| Formula | Symmetry | System | Theory | Remark | Volume [Å^3/atom] | lab value |
|---|---|---|---|---|---|---|
| HfSr2O4 | I4/mmm | pressure: 15 GPa | MACE-MPA-0 (machine-learned potential) | - | 14.1 | - |
| cotunnite-type CaH2 | Pnma | - | MACE-MPA-0 (machine-learned potential) | - | 12.0 | volume 12.23 Å³/atom (293 K, diffraction) |
| HgZn5Se3Te3 | P3m1 | - | SevenNet-l3i5 (machine-learned potential) | - | 27.8 | - |
| Na5H4F | R-3m | biaxially strained by +1% in the (0001) plane | vdW-DF | - | 14.5 | - |
| NiSi | C2/m | - | PET-OMAD-S (machine-learned potential) | - | 11.8 | NiSi (Pnma): volume 12.10 Å³/atom (diffraction) |
| AlGa5As4Sb2 | P3m1 | - | PBEsol | - | 24.7 | - |
| Ti2ZnN | P63/mmc | -1% biaxial strain in the (0001) plane | r²SCAN | - | 12.9 | - |
| In2GaP2As | Immm | at 5 GPa | PBEsol | - | 18.7 | - |
| GaHf4O8 | F-43m | - | HSE06 | - | 15.1 | - |
| Fe3Sr2O5 | Cmmm | AFM, alternating (001) planes | r²SCAN | - | 13.8 | - |
| Ti3MoZn2 | Cmmm | - | r²SCAN | - | 15.5 | - |
| Sn5Ge4Si | Cm | - | SevenNet-0 (machine-learned potential) | - | 29.5 | - |
| DyRuNi | Imma | -3.6% biaxial strain in the (100) plane | PET-OMat-S (machine-learned potential) | - | 15.9 | - |
| Pt3SnTe8 | C2/m | - | MACE-MPA-0 (machine-learned potential) | - | 27.2 | - |
| NiSr2H4 | I4/mmm | - | rSCAN | - | 14.3 | - |
| Pt5S8Se2 | P-3m1 | - | r2SCAN+D3(BJ) | - | 19.0 | - |
| VMoCr2N4 | P-6m2 | biaxially strained by -0.75% in the (0001) plane | r2SCAN+rVV10 | - | 8.5 | - |
| NbHf2SiC4 | P3m1 | - | N12 | - | 13.5 | - |
| Ga2ZnS4 | Fd-3m | - | PBEsol | - | 18.3 | - |
| AlNi2V | P4/mmm | biaxially strained by +1% in the (001) plane | MS-PBEl | - | 11.8 | - |
| Sr4Li4As3P | Pm | pressure: 3 GPa | r²SCAN | - | 21.4 | - |
| Al5In2As6Sb | R3m | +0.75% [1-100] uniaxial strain | PBEsol | - | 25.2 | - |
| Sn4SbAs2 | P1 | - | PBEsol | - | 29.4 | - |
| AlGa3S4I4 | Cm | - | HSE06+D3 | - | 30.4 | - |
| hexagonal WC | P-6m2 | - | r²SCAN | - | 10.5 | volume 10.38 Å³/atom (300 K, diffraction) |
| PtNi5Ru4 | Amm2 | - | PET-OMat-S (machine-learned potential) | - | 12.5 | - |
| Zn6CuMn | P4/mmm | biaxially strained by +2% in the (001) plane | PBEsol | - | 13.3 | - |
| Co9WTa2 | R3m | - | LDA | - | 11.1 | - |
| Nb2Ir5Al | Pmmm | - | r²SCAN | - | 15.0 | - |
| ZnPt2Ge2 | P-3m1 | pressure: 4 GPa | PET-MAD-S 1.6 (machine-learned potential) | doubtful: it relaxed to a cell whose proportions differ from the given one's by over 8% | 16.4 | - |
| Pt7W | I4/mmm | - | r²SCAN | - | 15.4 | - |
| NbCu7 | Fm-3m | - | WC | - | 12.3 | - |